Calculated properties

crystal & symmetry & system & theory & cell volume per atom [Å³/atom] & experimental value \\
\hline
Au2CdSnTe4 & I-42m & - & PBEsol & 32 & - \\
YIn2BiSeS3 & Pm & - & PET-OMAD-S (machine-learned potential) & 26 & - \\
CsBi2F7 & Cmmm & at 5 GPa & r2SCAN & 18 & - \\
strontium peroxide & Immm & - & PET-MAD-S 1.6 (machine-learned potential) & 15 & SrO2 (I4/mmm): volume 13.76 Å³/atom (diffraction) \\
Al3P2As & I-4m2 & +1% biaxial strain in the (110) plane & GFN1-xTB (tight binding) & 22 & - \\
Mg3ZnO4 & Pmmm & - & LDA & 9 & - \\
face-centered cubic silver & - & - & PET-OMAD-S (machine-learned potential) & 17 & volume 17.05 Å³/atom (293 K, diffraction) \\
B3AlP3As & Amm2 & at 1.5 GPa & SevenNet-l3i5 (machine-learned potential) & 14 & - \\
zirconium monogermanide & Cmcm & +3% biaxial strain in the (001) plane & PET-OMAD-S (machine-learned potential) & 19 & - \\
CuNiSn4 & R-3m & - & BEEF-vdW & 22 & - \\
SrCaPd2Zn & Imm2 & - & r2SCAN+rVV10 & 22 & - \\
CsAcTeSe & R3m & +0.5% uniaxial strain along [11-20] & r2SCAN & 43 & - \\
β-mercury sulfide & F-43m & - & TPSS & 27 & volume 25.05 Å³/atom (diffraction) \\
Cs5K3S2Se2 & Cm & -1.2% uniaxial strain along [100] & PET-OMat-S (machine-learned potential) & 45 & - \\
ZnNi2Si2 & I4/mmm & - & TM & 13 & - \\
KNaZn2P2 & P4mm & - & HSE06 & 21 & - \\